Calculated properties

Calculations on D022 MoNi3 with DFT-HSE06 yield a bulk modulus B_0 of 258 GPa.
With DFT (LDA), we obtain for ZnSe (+3% uniaxial strain along [001], other dimensions held) (remark: without LO-TO splitting) a highest phonon wavenumber at q = 0 (without LO–TO splitting) of 208 cm⁻¹. Experiment gives unstrained ZnSe (zinc blende, F-43m) a highest zone-centre phonon of 205 cm⁻¹ (powder, 300 K, Raman scattering).
Calculations on monoclinic Sr5MgO6 in C2/m (+3% biaxial strain in the (100) plane) with MVS yield a computed band gap E_g of 4.00 eV.
Calculations on Ba3V2O8 in R-3m (-0.5% biaxial strain in the (0001) plane) with DFT-PBEsol yield a ΔE vs. the undeformed cell of 0.304 meV per atom and an avg. in-plane stress (+ = tension) of -0.627 GPa.
With HISS, we obtain for tetragonal HfTiZnCu in P4mm (on the lattice of HfTiAuCu) an electronic DOS in a window of about ±0.2 eV centered on the Fermi energy of 0.248 states/eV per atom and a mean magnitude of the group velocity on the Fermi surface of 6.597 10⁵ m/s.
Calculations on tetragonal LiZn2AlO4 in I-42m with PET-MAD-S 1.6 (machine-learned potential) yield a bulk modulus B_0 of 123 GPa.
With DFT (LDA), we obtain for tetragonal Mg3RhCu2 in P4/mmm an electronic DOS in a window of about ±0.2 eV centered on the Fermi energy of 0.322 states/eV per atom, an arithmetic mean of the Voigt and Reuss shear moduli of 42.77 GPa, a Young's modulus (Voigt–Reuss–Hill average) of 112.0 GPa, an elastic stiffness constant C11 of 126.5 GPa, an elastic stiffness constant C12 of 93.05 GPa and an elastic stiffness constant C13 of 83.14 GPa.
With DFT-HSE06, we obtain for KTlGe in P-6m2 (remark: doubtful: it includes the strain energy of another functional's geometry) a formation energy of -0.02 eV/atom.
With DD-r2SCANH, we obtain for monoclinic Ba2SrCdS4 in P2/m a computed band gap E_g of 3.51 eV.
With DFT-HSE06, we obtain for orthorhombic RbSr2TaO5 in Immm a CBM effective mass of 1.33 m₀.
With HSE06+BSE, we obtain for CaWO4 in I41/amd a binding energy of the lowest zero-momentum exciton of 1.833 eV, an optical gap (lowest bright exciton) of 4.470 eV and a BSE refractive index at 589 nm of 1.903. Experiment gives CaWO4 (scheelite, I41/a) a refractive index of 1.9368 (single crystal).
Calculations on triclinic CsTlCu2Br3Cl in P1 (+2.4% biaxial strain in the (001) plane) with DFT-PBEsol yield a ΔE vs. the undeformed cell of 1.565 meV per atom and an avg. in-plane stress (+ = tension) of 0.297 GPa.
With DFT-r2SCAN, we obtain for tetragonal CeFeGe3 in I4mm (-1% uniaxial strain along [001]) a lattice parameter along the a axis of 4.273 Å, a c of 9.790 Å, a volumetric mass density of 7.690 g/cm³, a nearest-neighbor distance averaged over all atoms of 2.432 Å, a smallest first-neighbour distance of germanium of 2.233 Å and a longest Ge bond length in the first coordination shell of 2.312 Å. Measurements on unstrained CeFeGe3 (I4mm) find a = 4.332, c = 9.955 Å.
With MACE-MPA-0 (machine-learned potential), we obtain for B2 IrAl in Pm-3m (+0.75% biaxial strain in the (110) plane) a volume per atom of 13.7 Å^3/atom.
With DFT-HSE06, we obtain for trigonal Mg2STe in P3m1 (-3% uniaxial strain along [0001], other dimensions held) a computed E_g (direct) of 2.537 eV, a ΔE vs. the undeformed cell of 5.764 meV per atom and a uniaxial stress (tension positive) of -2.205 GPa.
Calculations on monoclinic GaBiSe2 in C2/m with MACE-MPA-0 (machine-learned potential) yield a maximum phonon frequency at Γ (simulation cell) of 136.1 cm⁻¹.